r2SCAN meta-GGA run on MgGa6SiO12 [R-3] finished: compression modulus = 208 GPa
r2SCAN+rVV10 run on La3BiO [Pm-3m] finished: compression modulus = 77 GPa
r2SCAN meta-GGA run on BaReOs3Si4 [Pm] finished: compression modulus = 187 GPa
r2SCAN meta-GGA run on CaSc2Hf3Co4Bi4Te2 [P3m1] finished: compression modulus = 88 GPa
r2SCAN+rVV10 run on CsRhTe2 [P63/mmc] finished: compression modulus = 48 GPa
r2SCAN meta-GGA run on YAlSi [Cmcm] finished: compression modulus = 94 GPa
r2SCAN meta-GGA run on W15O37N3 [C2/m] finished: compression modulus = 235 GPa
r2SCAN meta-GGA run on LiVS2 [P63/mmc] finished: compression modulus = 64 GPa
r2SCAN+rVV10 run on YTe [P63/mmc] finished: compression modulus = 67 GPa [experimental value: YTe (Fm-3m): bulk modulus 67 GPa (powder, high-pressure energy-dispersive XRD)]
r2SCAN meta-GGA run on Li3PbSb3Te7 [R3] finished: compression modulus = 25 GPa
r2SCAN meta-GGA run on ScTaCN [P4/nmm] finished: compression modulus = 270 GPa
r2SCAN meta-GGA run on Ba2FeO4 [I4/mmm] finished: compression modulus = 99 GPa
r2SCAN meta-GGA run on BaMnF6 [R-3m] finished: compression modulus = 60 GPa
r2SCAN meta-GGA run on Y3Pd8Sb4 [Fm-3m] finished: compression modulus = 124 GPa
r2SCAN+rVV10 run on Tl4Ge8S3 [R-3m] finished: compression modulus = 37 GPa
r2SCAN+rVV10 run on Sn3Te2Se [Cm] finished: compression modulus = 36 GPa
r2SCAN meta-GGA run on NbB2 [R-3m] finished: compression modulus = 275 GPa
r2SCAN meta-GGA run on Re6OsIr [Pmm2] finished: compression modulus = 399 GPa
r2SCAN meta-GGA run on HfTi2GeO8 [C2] finished: compression modulus = 183 GPa
r2SCAN meta-GGA run on Ba2SrPbMn3O10 [Cmc21] finished: compression modulus = 96 GPa
r2SCAN meta-GGA run on Ti3SiC3 [P63mc] finished: compression modulus = 216 GPa
r2SCAN+rVV10 run on Os3Te2Se4 [Pbca] finished: compression modulus = 161 GPa
r2SCAN meta-GGA run on LaNiO [R-3m] finished: compression modulus = 106 GPa
r2SCAN+rVV10 run on Rb2PdBi2 [Cmcm] finished: compression modulus = 18 GPa